crystal & symmetry & system & functional & remark & theoretical band-gap energy [eV] & experimental value \\
\hline
monoclinic mercurous azide & P2₁/c, monoclinic & at 1.5 GPa & HSE06+D3 & - & 3.3 & - \\
trigonal AuIn₂SnBi & P3m1, trigonal & +3% biaxial strain in the (0001) plane & HSE & - & 0.0 & - \\
trigonal W₂V₂STe₇ & P3m1, trigonal & - & v2-sregTM & - & 0.0 & - \\
tetragonal carbon dioxide & P4₂/mnm, tetragonal & at 4 GPa & DD-r²SCANH & - & 11.5 & - \\
orthorhombic CaCu₂O₃ & Pmmn, orthorhombic & - & vdW-DF3-opt1 & - & 0.0 & - \\
orthorhombic PtSn₄ & Ccce, orthorhombic & -0.5% uniaxial strain along [100] & HSE & - & 0.0 & unstrained PtSn4 (orthorhombic PtSn4 type, Ccce): band gap 0 eV (metallic, no gap) \\
tetragonal Hf₂CrZn & P4/mmm, tetragonal & - & MS-PBEl & - & 0.0 & - \\
orthorhombic Tl₂O₂ClBr & Pmm2, orthorhombic & - & QSGW & - & 2.6 & - \\
Mg3BN3 & P4/mmm & +1% biaxial strain in the (001) plane & HSE12s & - & 1.3 & - \\
palmierite-type Ba₃Nb₂O₈ & R-3m, rhombohedral & +1% biaxial strain in the (0001) plane, other dimensions held & HSE & - & 6.1 & - \\
Nb2Pt3 & Immm & - & r²SCAN & - & 0.0 & - \\
monoclinic Co₃PtNi₂ & P2/m, monoclinic & - & PBEsol+DMFT & - & 0.0 & - \\
wurtzite-derived beta-copper gallium oxide & - & - & LDA & doubtful: the gap is so narrow that the bands may be crossed or inverted & 0.1 & optical gap 1.47 eV (at an unstated temperature, by diffuse reflectance, on a powder) \\
CS2 & P42/mnm & +2.25% biaxial strain in the (001) plane & r²SCAN+D3(BJ) & - & 3.3 & - \\
trigonal In₂GaAlAs₄ & P3m1, trigonal & - & B3PW91 & - & 0.9 & - \\
tetragonal K₂TeCl₄Br₂ & I4/mmm, tetragonal & - & GGA-PBEsol & - & 2.0 & - \\